Compound; Symmetry; Method; Remark; Result; expt.
monoclinic Ge1 S5 Te1 Zr2; Cm, no. 8; r²SCAN+rVV10; -; enthalpy of formation -1.20 eV atom⁻¹; -
galena (PbS); -; LDA; without LO-TO splitting; ω_max(Γ) 76 cm⁻¹; highest zone-centre phonon 65.04 cm⁻¹ (300 K, zone-centre TO phonon)
monoclinic Cs2 Sb1 Te4 Y1; P2/m, no. 10; LDA; doubtful; electron band mass 0.21 mₑ; -
orthorhombic Cu3 Rh6 Si2 Sn1; Immm, no. 71; r²SCAN+SOC; doubtful: it includes the strain energy of another functional's geometry; enthalpy of formation -0.49 eV atom⁻¹; -